Simulation summary

GGA-PBEsol predicts that Al4BN6Y in #156 has a volume per atom of 10.8 Å^3/atom.
PET-OMAD-S (machine-learned potential) gives PbCd2SSe2 in P-3m1 a volume per atom of 23.3 Å^3/atom.
r²SCAN gives Ge2Si3Sn in #156 a volume per atom of 23.2 Å^3/atom.
GGA-PBEsol gives BLaNNi in #129 (+3% (100) biaxial strain) a volume per atom of 13.0 Å^3/atom. When unstrained BLaNNi (P4/nmm) is measured, the volume is 13.29 Å³/atom (diffraction).
PET-OMAD-S (machine-learned potential) gives In3GaP4 in Cm a volume per atom of 24.0 Å^3/atom.
rigid-ion Morse (force field) gives GeO6Si2 in #21 (-1.6% (010) biaxial strain) a volume per atom of 14.7 Å^3/atom.
EAM (force field) gives Mo5W in #123 ([001] axis strained uniaxially by -1.6%) a volume per atom of 15.6 Å^3/atom.
MACE-MPA-0 (machine-learned potential) predicts that CIn2S in #156 has a volume per atom of 21.0 Å^3/atom.
MACE-MPA-0 (machine-learned potential) predicts that EuGe2-type CaSi2 (-1.5% (11-20) biaxial strain) has a volume per atom of 20.7 Å^3/atom. As measured, unstrained CaSi2 (P-3m1) has a volume of 22.25 Å³/atom (diffraction).
PBE+D3(BJ) gives WNbS2Te2 in P-6m2 a volume per atom of 20.7 Å^3/atom.
PET-MAD-S 1.6 (machine-learned potential) gives wurtzite SZn in #186 (+2% (0001) biaxial strain) a volume per atom of 20.2 Å^3/atom. When unstrained SZn (P63mc) is measured, the volume is 19.81 Å³/atom (diffraction).
r²SCAN predicts that Cu7InO4 in #12 has a volume per atom of 14.2 Å^3/atom.